First-principles data

orthorhombic NbScGe2 [Pmn21], with the lattice vectors of ScNbSi2 by PBE => mean distance to the closest neighbouring atom 2.574 angstrom, average of the 9 shortest interatomic distances from the Ge site 2.683 angstrom
ZrWB4 [P-6m2] by PET-OMat-S (machine-learned potential) => volume 10.1 Å³/atom
Al3PAs2 [P3m1], +2.4% biaxial strain in the (0001) plane, other dimensions held by PBE => theoretical energy band gap 1.45 eV
CdCl2-type nickel chloride, biaxial ε∥ = -3%, (0001) plane by PBE+D3(BJ) => lattice strain Δd/d0 of the (0001) planes 2.059 %
monoclinic Ni2CoMg6 [P2], biaxial ε∥ = +2%, (001) plane by PBEsol => magnetic moment per atom 0.10 μ_B/atom
trigonal Zn3SSeTe [P3m1] by B3LYP => theoretical direct band gap 1.565 eV
YNbO4 [P-4m2], at 12 GPa by GW (G0W0 from PBE) => theoretical direct band gap 3.320 eV; vs experiment: YNbO4 (C2/c) at ambient pressure: band gap 4.4 eV (transmittance)
Na5ClBr4 [I4/mmm] by SevenNet-l3i5 (machine-learned potential) => heat of formation -1.69 eV/atom